Computed values

formula, symmetry, lab value, method, a-axis lattice constant [Å], b [Å], lattice parameter c [Å], mass density [g cm⁻³], avg. NN distance rNN [Å], β angle of the conventional unit cell [deg]
MgSr2B2O6, No. 12, "a = 9.046, b = 5.158, c = 6.103 Å (single crystal, 113 K, single-crystal X-ray diffraction, on the paper's own axes)", DFT (PBEsol), 9.013, 5.135, 6.072, 4.278, 1.660, 118.8